First-principles data

AgCu2In (F-43m)
functional: PET-OMat-S (machine-learned potential)
atomic volume: 15.9 Å^3/atom

Ge1 Ir1 Pt1 Si1 (P2₁/m, No. 11), -1.5% uniaxial deformation along [010]
functional: MACE-MPA-0 (machine-learned potential)
atomic volume: 15.5 Å^3/atom

Ni1 Pd1 Si4 Ti2 (Pm, No. 6), +2.4% uniaxial deformation along [001]
functional: PET-OMat-S (machine-learned potential)
atomic volume: 14.4 Å^3/atom

wurtzite cadmium telluride
functional: Stillinger-Weber (force field)
atomic volume: 34.0 Å^3/atom
experiment: CdTe (F-43m): volume 34.01 Å³/atom (diffraction)